First-principles data

r²SCAN+SOC predicts that ordered In<sub>0.25</sub>Ga<sub>0.75</sub>Sb (space group Pm) has a formation energy of -0.2 eV atom⁻¹.
MS2 predicts that WMoGeSi3 (space group P4/mmm) has a formation energy of -0.2 eV atom⁻¹.
AM05 gives B20 NiSi (uniaxially strained by +2.4% along [111]) an atomic volume of 11 Å3/atom. Experimentally, unstrained NiSi (Pnma) has a volume of 12.09 Å³/atom (diffraction).
r²SCAN+rVV10 predicts that Hf<sub>2</sub>WSSe<sub>5</sub> (space group P3m1) has a computed electronic band gap of 0.0 eV.
PBEsol+D3(BJ) gives CsAuO<sub>2</sub> (space group C2/m) (remark: doubtful: it relaxed to a cell whose proportions differ from the given one's by over 8%) a m<sub>e</sub>* of 1.12 m_0.
optPBE-vdW predicts that SiGeSb (space group P-3m1) has a density of states within about 0.2 eV of the Fermi energy of 0.056 states/eV per atom.
DFT-PBEsol gives Mg<sub>2</sub>NiO<sub>3</sub> (space group P-3m1) a highest spin magnetic moment among all atomic sites of 1.554 μB.
DFT (r2SCAN) predicts that Ga3AlN3As (space group Cm) has a density of states within about 0.2 eV of the Fermi energy of 0.033 states/eV per atom.